DFT results

[PBEsol] YGa3 (Pm-3m): atomic volume = 18.6 A^3/atom
[PBE] CsTiOSe (Pmm2) (remark: doubtful: it includes the strain energy of another functional's geometry): heat of formation = -1.46 eV atom⁻¹
[PBE] WMoO6 (Cmm2), pressure: 3 GPa (remark: doubtful): electron band mass = 0.41 m0
[GFN1-xTB (tight binding)] wurtzite GaN: elastic tensor component C44 = 42.48 GPa, Poisson's ratio (Voigt–Reuss–Hill average) = 0.270, HV (empirical estimate) = 7.989 GPa, longitudinal wave velocity of the polycrystalline aggregate = 5.597 km s⁻¹, transverse sound velocity vt of the polycrystalline aggregate = 3.140 km s⁻¹, θD from the mean sound velocity = 443.0 K [experiment: C44 = 105 GPa (wurtzite), Poisson's ratio = 0.18 (single crystal, 298 K), Vickers hardness = 12 GPa (wurtzite, single crystal, 2 N load, average, as-grown, Vickers indentation), longitudinal speed of sound = 8 km/s (wurtzite), transverse speed of sound = 4.44 km/s (from the single-crystal elastic constants), Debye temperature = 600 K (wurtzite)]